Simulation summary

formula  symmetry  system  theory  remark  result  measured
MgCuAl$_2$  #63  -  PBE  -  cell parameter a 4.032 Å; lattice parameter b 9.303 Å; lattice parameter c 7.111 Å; ρ$_{calc}$ 3.532 g cm⁻³; average nearest-neighbor distance 2.547 Å; shortest interatomic distance 2.513 Å  a = 4.012, b = 9.265, c = 7.124 Å (diffraction, on the paper's own axes)
rock-salt ScN  -  -  MACE-MPA-0+D3(BJ) (machine-learned potential)  -  atomic volume 11.2 Å3/atom  volume 11.46 Å³/atom (diffraction)
TaNbP$_2$  #7  -  PET-OMAD-S (machine-learned potential)  -  shear modulus (VRH average) 101.1 GPa; polycrystalline Young's modulus (Hill) 257.5 GPa; Poisson's ratio (Hill) 0.273; polycrystalline longitudinal sound velocity 6.005 km s⁻¹; speed of sound (shear waves, polycrystal) 3.354 km s⁻¹; θ$_D$^el 445.8 K  -
Au$_5$CuSn$_6$  #12  (100) surface plane, 6.6-Å-thick slab  PBEsol  doubtful  mean density of states in a window of roughly ±0.2 eV centred on E$_F$ 0.336 states/eV per atom  -
PbSnTe2  R-3m  (11-20) surface, 6.9 Å film  PBE  -  surface energy σ 0.40 J/m2  -
Bi$_2$S$_2$Se  #10  -  MACE-MPA-0+D3(BJ) (machine-learned potential)  -  shear modulus (VRH average) 17.63 GPa; polycrystalline Young's modulus (Hill) 45.87 GPa; highest Γ-point phonon frequency of the simulation cell 258.4 cm⁻¹  -
4Hb-TaSe$_2$  -  point defect $\mathrm{I_{Se}}$ (site 1 of 2), 1 out of 24  PBE+D3(BJ)  -  cell parameter a 3.447 Å; lattice parameter c 24.75 Å; average of the 3 shortest interatomic distances from the doping site 2.884 Å; ΔV/V (per-atom volumes) 1.772 %  -
blue gold (AuIn$_2$)  -  (110) surface plane, 9.2-Å-thick slab  r2SCAN  -  surface energy σ 0.66 J/m2  -
NiFe  #187  -  MACE-MPA-0 (machine-learned potential)  -  atomic volume 11.4 Å3/atom  NiFe (P4/mmm): volume 11.49 Å³/atom (diffraction)
Y$_2$Bi$_2$Se$_3$Te$_3$  #8  two-dimensional crystal, 2L  r2SCAN+rVV10  doubtful  ionisation energy 3.85 eV  -
CrW$_3$  #225  -  PBE  -  formation energy 0.06 eV atom⁻¹  -
ScAlN$_2$  #123  (110) surface plane, 10.7-Å-thick slab  LDA  -  ionisation energy 3.92 eV  -
B1 MgSe  -  (001) surface plane, 13.6-Å-thick slab  HSE06@PBE  -  computed E$_g$ 2.71 eV  bulk MgSe (zincblende, F-43m): band gap 4.0 eV
La2CCl  R-3m  (11-20) surface, 3.8 Å film  PBE  -  work function Φ 0.70 eV  -
fluorite-type NiSi$_2$  -  (111) surface plane, 15.6-Å-thick slab  LDA  -  work function Φ 4.76 eV  NiSi2 (Fm-3m): work function 5.03 eV
CdZnSSe  #156  biaxially strained by +1% in the ordered crystal's own (0001) plane  HSE06@PBE  -  computed largest gap near E$_F$ 2.088 eV; computed occupied-unoccupied gap 2.088 eV  Cd0.5Zn0.5S0.5Se0.5 (wurtzite, P63mc): band gap 2.43 eV (film, 300 K, optical transmission)
HfPtS2Se2  Imm2  (110) surface, 10.6 Å film  PBE  -  surface energy σ 0.44 J/m2  -
Al$_2$GaP$_2$As  #44  (010) surface plane, 11.7-Å-thick slab  PBEsol  -  surface energy σ 1.02 J/m2  -
LaNiSi  #109  point defect $\mathrm{Zn_{Ni}}$, at a (001) biaxial strain of -1.5% (ordered structure's axes), site fraction 1/10  LDA  -  mean density of states in a window of roughly ±0.4 eV centred on E$_F$ 0.784 states/eV per atom  -
Ag  -  -  MACE-MPA-0 (machine-learned potential)  -  polycrystalline longitudinal sound velocity 3.437 km s⁻¹; speed of sound (shear waves, polycrystal) 1.624 km s⁻¹; θ$_D$^el 207.6 K  longitudinal speed of sound 3636 m/s (fcc), transverse speed of sound 1.66 km/s (polycrystal), Debye temperature 227 K (from the heat capacity)
orthorhombic ZnSiN2  Pna21  (010) surface, 15.6 Å film  LDA  -  ionisation energy 6.26 eV  -
LiZnPS$_4$  #82  point defect $\mathrm{Ge_{P}}$, 1 out of 5  r2SCAN  -  net spin magnetization integrated over the cell 0.928 μ_B; largest on-site spin moment 0.085 μ_B  -
PdTeSe  #156  -  PBEsol  -  atomic volume 21.3 Å3/atom  -
GeSiO4  C2221  (110) surface, 10.0 Å film  WC  -  ionisation energy 8.07 eV  -
AlIn$_4$As$_3$Sb$_2$  #8  -  PET-MAD-S 1.6 (machine-learned potential)  -  atomic volume 29.6 Å3/atom  -
C  #166  two-dimensional crystal, 2L  r2SCAN+rVV10  doubtful  work function Φ 4.34 eV  C (graphene, P63/mmc): work function 4.39 eV (monolayer, threshold X-PEEM)
AlAs  -  point defect $\mathrm{Si_{As}}$, 1 out of 16  PBEsol  -  computed largest gap near E$_F$ 1.207 eV; computed occupied-unoccupied gap 0.000 eV  undoped AlAs (F-43m): band gap 2.16 eV
α-CsCl  -  (110) surface plane, 14.1-Å-thick slab  PBE+D4  -  electron affinity 1.02 eV  -
BeSnP$_2$  -  thin film exposing the (110) face, thickness: approx. 10 Å, indexing: ordered cell, substitution: Sb for outermost P  HSE06@PBE  -  computed minimum direct energy gap 1.039 eV  -
MgLiP  P-62m  -  PBEsol  -  computed minimum direct energy gap 0.549 eV  -
ZrGeO4  I41/a  -  PBEsol  -  ρ$_{calc}$ 6.058 g cm⁻³; average nearest-neighbor distance 1.849 Å; cell parameter a 4.872 Å; lattice parameter c 10.53 Å; average distance from Zr to its 8 nearest neighbors 2.193 Å  a = 4.87, c = 10.57 Å (scheelite type)
Mg5ZnO6  Cmmm  (010) surface, 12.7 Å film  PBEsol  -  ionisation energy 4.36 eV  -